Pt2Si (I4/mmm) by LDA => lattice constant a 3.907 Å, lattice constant c 5.900 Å; vs expt.: a = 3.93, c = 5.91 Å (tetragonal)
CsTbCdSe3 (Cmcm) by vdW-DF3-opt2 => lattice constant a 4.248 Å, lattice constant b 15.763 Å, lattice constant c 11.052 Å; vs expt.: a = 4.261, b = 15.832, c = 11.11 Å (153 K, diffraction, on the paper's own axes)
zinc-blende CdS by revPBE => lattice constant a 5.985 Å; vs expt.: a = 5.82 Å (cubic, X-ray diffraction)
bromargyrite (AgBr) by PBE+D3 => lattice constant a 5.732 Å; vs expt.: a = 5.78 Å (cubic)
Cs2 Hg1 S8 Sn3 (P212121, no. 19) by rev-vdW-DF2 => lattice constant a 7.694 Å, lattice constant b 12.186 Å, lattice constant c 18.071 Å; vs expt.: a = 7.667, b = 12.341, c = 17.901 Å (293 K, diffraction, on the paper's own axes)
Ba1 Cu1 F1 Te1 (P4/nmm, no. 129) by HSEsol => lattice constant a 4.378 Å, lattice constant c 9.301 Å; vs expt.: a = 4.43, c = 9.371 Å (cell quoted from ICSD entry 245624)
Cl3 Zr1 (P63/mcm, no. 193) by vdW-DF3-opt2 => lattice constant a 6.301 Å, lattice constant c 6.019 Å; vs expt.: a = 6.384, c = 6.134 Å (β)
rhombohedral BiFeO3 (R3c, no. 161) by HSEsol => lattice constant a 5.526 Å, lattice constant c 13.739 Å; vs expt.: a = 5.58, c = 13.857 Å (powder X-ray diffraction)
Bi1 I1 Se1 (Pnma, no. 62) by OFR2 => lattice constant a 8.710 Å, lattice constant b 4.197 Å, lattice constant c 10.728 Å; vs expt.: a = 8.707, b = 4.22, c = 10.584 Å (on the paper's own axes)
Cu2 Rb1 S4 V1 (Ama2, no. 40) by revPBE => lattice constant a 7.706 Å, lattice constant b 19.323 Å, lattice constant c 5.496 Å; vs expt.: a = 7.382, b = 18.187, c = 5.413 Å (293 K, diffraction, on the paper's own axes)
Li1 Nb3 O8 (P21/c, no. 14) by LDA => lattice constant a 7.380 Å, lattice constant b 4.968 Å, lattice constant c 15.104 Å, cell angle β 107.55 degrees; vs expt.: a = 7.456 Å (powder X-ray diffraction, on the paper's own axes)
NbRh3 (Pm-3m) by PBE0 => lattice constant a 3.847 Å; vs expt.: a = 3.865 Å (diffraction)
Au1 Hf2 (I4/mmm, no. 139) by LAK => lattice constant a 3.267 Å, lattice constant c 11.848 Å; vs expt.: a = 3.231, c = 11.606 Å (X-ray powder diffraction)
Li1 N1 O3 (R-3c, no. 167) by r²SCAN => lattice constant a 4.679 Å, lattice constant c 14.991 Å; vs expt.: a = 4.692, c = 15.22 Å
Ag2 Rb1 S4 Sb1 (P3221, no. 154) by r²SCAN+rVV10 => lattice constant a 6.617 Å, lattice constant c 16.616 Å; vs expt.: a = 6.63, c = 16.7 Å (diffraction)
MnP-type NiSi by r²SCAN0 => lattice constant a 5.062 Å, lattice constant b 3.336 Å, lattice constant c 5.477 Å; vs expt.: a = 5.182, b = 3.334, c = 5.619 Å (powder X-ray diffraction, on the paper's own axes)